ZnMnCr3B5 in Cmcm was studied in DFT-r2SCAN, where its volume equals 8.8 Å³ per atom. Ge2H7Cl3 in P1 was studied in the learned potential PET-MAD, where its height above the crystal of the lowest other structure found, in a learned potential at its own relaxed structures equals -10 meV per atom. Within DFT-PBE, Re2Ga in I4/mmm is found to have a bulk modulus of 250 GPa. Within DFT-r2SCAN, Ir2Co2Fe in P6_3/mmc is found to have an energy above competing phases of 75 meV/atom, a cohesive energy of 5.69 eV/atom and a states at Fermi level of 0.61 per eV per atom. Experimentally, CaF2 (CaF2 type, Fm-3m) has a density of 3.18 g/cm³. Experimentally, CaF2 (Fm-3m) has a smallest direct gap of 12.1 eV (far-UV reflectance). Within DFT-HSE06, cotunnite-type calcium difluoride is found to have a theoretical least direct gap of 9.83 eV, a density of 3.44 g/cm³ and an energy above competing phases of 53 meV/atom. Within DFT-r2SCAN, Tl4GeTe3 in I4/mcm (without spin polarization) is found to have a volume of 31.4 Å³ per atom. TiMnCl5 in C2/m was studied in r²SCAN+U, where its theoretical band gap equals 2.00 eV. Experiment gives CoAsS (cobaltite, Pca21) a density of 6.275 g/cm³ (X-ray). CoAsS (cobalt arsenide sulfide) in Pmn2_1 was studied in DFT-PBE, where its density equals 6.16 g/cm³, its energy above competing phases equals -83 meV/atom, its cohesive energy equals 4.14 eV/atom and its states at Fermi level equals 0.08 per eV per atom.